Simulation summary

DFT (PBEsol) predicts that SiP$_2$O$_7$ (space group P2$_1$/c) has a calculated band gap of 5.21 eV.

DFT (PBE) predicts that CdCa$_2$Ge (space group Fmmm) (+1% uniaxial deformation along [001]) has a calculated band gap of 0.00 eV.

DFT (PBEsol) predicts that Ti$_6$BSi$_2$ (space group P$\bar{6}$2m) ((0001)-plane biaxial strain: +3%) has a calculated band gap of 0.00 eV.

DFT-LDA predicts that cubic perovskite SnSrO$_3$ (-1% uniaxial deformation along [111]) has a calculated band gap of 0.84 eV. Experimentally, unstrained SnSrO3 (Pnma) has a band gap of 3.93 eV.

PBE0@PBE predicts that W$_2$InAgO$_8$ (space group P2/c) (-2.4% equibiaxial strain in (001), other strain components zero) has a calculated band gap of 4.40 eV. When W2InAgO8 (P2/c) is measured, the band gap is 3.12 eV (nanostructure, UV-vis diffuse reflectance).

WC predicts that HfSi5Ge6 (space group Cm) (remark: doubtful: the gap is so narrow that the bands may be crossed or inverted) has a calculated band gap of 0.10 eV.

HSE06@PBE gives ordered GeSe$_{0.25}$Te$_{0.75}$ (space group C2/m) a calculated band gap of 0.56 eV.

revPBE predicts that Cu$_7$Ni (space group Cmmm) (at 16 GPa) has a calculated band gap of 0.00 eV.

PBE0@PBE predicts that AlGaZnO$_4$ (space group Imma) (+4.5% equibiaxial strain in (100), other strain components zero) has a calculated band gap of 4.91 eV.

MS2 predicts that AlGa$_2$AsSb$_2$ (space group Imm2) ((001)-plane biaxial strain: -1%) has a calculated band gap of 0.55 eV.

HSE06@PBE predicts that Sr2BiNbO6 (space group I4/m) has a calculated band gap of 3.46 eV.

DFT (PBEsol) gives CuAu-ordered GaAlAs2 (space group P-4m2) a calculated band gap of 1.00 eV.

DFT-LDA gives GeBi$_2$Sb$_2$Te$_7$ (space group P$\bar{3}$m1) (-3% uniaxial deformation along [11$\bar{2}$0]) (remark: doubtful: the gap is so narrow that the bands may be crossed or inverted) a calculated band gap of 0.13 eV.

r²SCAN+D3(BJ) gives rutile TiO2 (space group P42/mnm) a calculated band gap of 2.23 eV. In experiments on it, the band gap is 3.05 eV (rutile, crystalline).

LAK predicts that ZrHf$_5$N$_6$ (space group P$\bar{6}$m2) ((0001)-plane biaxial strain: -2%) has a calculated band gap of 0.00 eV.

RPBE predicts that ordered Hf$_{0.5}$Zr$_{0.5}$O$_2$ (space group R$\bar{3}$m) (at 8 GPa) has a calculated band gap of 3.60 eV.

HSE06 hybrid DFT gives LuCaBaAsO$_6$ (space group P4/nmm) a calculated band gap of 4.87 eV.

HSE06 hybrid DFT predicts that an ultrathin sheet of SnZrSe$_4$ (remark: doubtful: so small a gap may close between the k-points) has a calculated band gap of 0.09 eV.

GW (G₀W₀@PBE) predicts that cubic perovskite CaSnO3 (space group Pm-3m) (on the lattice of PbSnO3) has a calculated band gap of 2.92 eV. When unstrained CaSnO3 (orthorhombic perovskite) is measured, the band gap is 4.4 eV.

PBE+D3(BJ) predicts that sinoite (Si$_2$N$_2$O) (+2% uniaxial deformation along [100]) has a calculated band gap of 4.75 eV.

DFT (PBEsol) gives In$_3$P$_2$Sb (space group P3m1) ((0001)-plane biaxial strain: +2%) a calculated band gap of 0.00 eV.

GW (G₀W₀@PBE) gives ZnSiO$_3$ (space group Cm) a calculated band gap of 3.09 eV.

AM05 gives BaFCl (space group P4/nmm) (at the lattice parameters of SrFCl) a calculated band gap of 4.97 eV.

MS2 gives GaGe$_2$SbTe$_5$ (space group P3m1) (at the lattice parameters of ScGe$_2$SbTe$_5$) a calculated band gap of 0.00 eV.